Calculated properties

When Ta2Ge3 [C2/m, monoclinic] is calculated with MACE-MPA-0 (machine-learned potential), the volume is 16.7 Å³/atom.
We ran optB88-vdW on IrIn2 [Fddd] and found that its volume is 20.7 Å³/atom.
When Cs2SiF6 [Fm-3m, cubic] is calculated with SevenNet-l3i5 (machine-learned potential), the volume is 20.7 Å³/atom. When it is measured, the volume is 19.52 Å³/atom (diffraction).
We ran DFT (r2SCAN) on In6N5As [P31m] and found that its volume is 17.3 Å³/atom.
When Ti2W2Co2NiPt [Cmmm, orthorhombic] (+1% biaxial strain in the (001) plane) is calculated with DFT (PBEsol), the volume is 13.3 Å³/atom.
When Hf4AlC3 [P63/mmc] (-0.5% biaxial strain in the (11-20) plane) is calculated with DFT (PBEsol), the volume is 14.3 Å³/atom.
We ran BEEF-vdW on RuPt3 [P4/nmm, tetragonal] (at 5 GPa) and found that its volume is 15.1 Å³/atom.
We ran DFT (r2SCAN) on WPO4F [C2/c, monoclinic] (-1% biaxial strain in the (001) plane) and found that its volume is 13.1 Å³/atom.
When Ag2CuGa2 [C2/m, monoclinic] is calculated with SOGGA, the volume is 15.0 Å³/atom.
When Sr3MnN3 [P6_3/m, hexagonal] (-0.5% biaxial strain in the (0001) plane) is calculated with DFT (r2SCAN), the volume is 19.0 Å³/atom.
We ran hybrid DFT (HSE06) on stannite-type Cu2CdSnS4 (-0.5% uniaxial strain along [100]) and found that its volume is 21.5 Å³/atom.
When AuCuIn2 [P-6m2, hexagonal] is calculated with HISS, the volume is 19.4 Å³/atom.
When In4AlAs5 [Cm, monoclinic] is calculated with DFT (PBEsol), the volume is 27.0 Å³/atom.
We ran DFT (r2SCAN) on Rb2TeCl4Br2 [I4/mmm] and found that its volume is 32.1 Å³/atom.
We ran DFT (PBEsol) on Hf3Zr3VBi2 [P-62m] and found that its volume is 21.7 Å³/atom.
When Pd7Cd [Fm-3m, cubic] is calculated with DFT (r2SCAN), the volume is 15.4 Å³/atom.